First-principles data

cubic BaO3Zr / r2SCAN / calculated energy gap 3.72 eV; vs expt.: band gap 5.02 eV (powder, diffuse reflectance)
1T-HfS2 [P-3m1] / HSE06+D3 / calculated energy gap 1.97 eV; vs expt.: band gap 1.96 eV (n-type)
CaO3SrV [P2/m], 1/1 SL / r2SCAN (remark: not the ground state) / calculated energy gap 0.47 eV
Ba2Co3Pb4Rh3 [P6/mmm], 2/2 SL / HSE06 / calculated energy gap 0.00 eV
S5Se2TeZr4 [P3m1] / HSE06+D3(BJ) / calculated energy gap 0.00 eV
AgAuHfHgLi2 [Pc], 2/2 SL / HISS / calculated energy gap 0.00 eV
Mn2Rh2Co2AlGa [P-4m2], 2 + 2 superlattice / PBEsol+DMFT / calculated energy gap 0.00 eV
Ag2FeNiZn4 [P4/mmm] / PBEsol+DMFT / calculated energy gap 0.00 eV